compound & system & experimental value & theory & V/N [A^3/atom] \\
\hline
alpha-BeO & +3.6% uniaxial strain along [1-100] & unstrained BeO (P63mc): volume = 6.90 Å³/atom (diffraction) & PBEsol & 7.0 \\